DFT results

When Ti2Pt2S7Se [Cm] (on the lattice of Sn2Pt2S7Se) is calculated with DFT (PBE), the CBM effective mass is 0.52 m0. We ran DFT (LDA) on VWS2Te2 [P3m1] (+3% biaxial strain in the (0001) plane) and found that its DOS at the Fermi level is 0.462 states/eV per atom, its spin polarisation near the Fermi level is -66.30 % and its highest spin moment of any atom is 0.553 Bohr magnetons. When C [R-3] is calculated with r²SCAN+D3(BJ)-ATM (remark: doubtful: it includes the strain energy of another functional's geometry), the total energy with respect to the diamond structure is 862.3 meV/atom. We ran DFT (PBE) on Pb4MgSnTe6 [P-3m1] (remark: without LO-TO splitting) and found that its ω_max(Γ) is 191 1/cm. When CuPt-ordered In0.5Ga0.5Sb [R3m] (-0.75% biaxial strain in the (0001) plane) is calculated with DFT (r2SCAN), the cell volume per atom is 32 Å3/atom. We ran r²SCAN+rVV10 on GaLaSrO4 [I4mm] and found that its calculated electronic band gap is 3.8 eV. When CuSrO2 [Cmcm] (-0.5% biaxial strain in the (001) plane) is calculated with PBE+D3(BJ), the density of states within about 0.2 eV of the Fermi energy is 0.177 states/eV per atom. We ran DFT (PBEsol) on AlGaInSb3 [Cm] and found that its a is 14.67 Å, its unit-cell parameter b is 4.424 Å, its unit cell dimension c is 6.262 Å, its density is 5.211 g/cm³, its average nearest-neighbor distance is 2.677 Å and its conventional unit-cell parameter β is 115.2 degrees. When a nanosheet of BiAsSeTe2 (on the lattice of BiSbSeTe2) is calculated with DFT (LDA), the VBM depth below vacuum is 5.4 eV. We ran PET-OMat-S (machine-learned potential) on Mo6W [Fmmm] (+2.25% biaxial strain in the (001) plane, other dimensions held) and found that its E(ε) − E(0) is 27.22 meV/atom and its average of the two in-plane principal stresses (tension taken as positive) is 11.56 GPa. When SnPb2S2Se [Imm2] (-1.5% biaxial strain in the (001) plane) is calculated with DFT (PBEsol), the a is 4.110 Å, the unit-cell parameter b is 5.836 Å, the unit cell dimension c is 12.69 Å, the density is 7.377 g/cm³, the average nearest-neighbor distance is 2.899 Å and the minimum first-shell coordination distance d_min of S is 2.870 Å. In the lab, Na4TeO5 (P-1) shows a volume of 11.88 Å³/atom (diffraction). When Na4TeO5 [P-1] is calculated with PET-OMat-S+D3(BJ) (machine-learned potential), the cell volume per atom is 12 Å3/atom.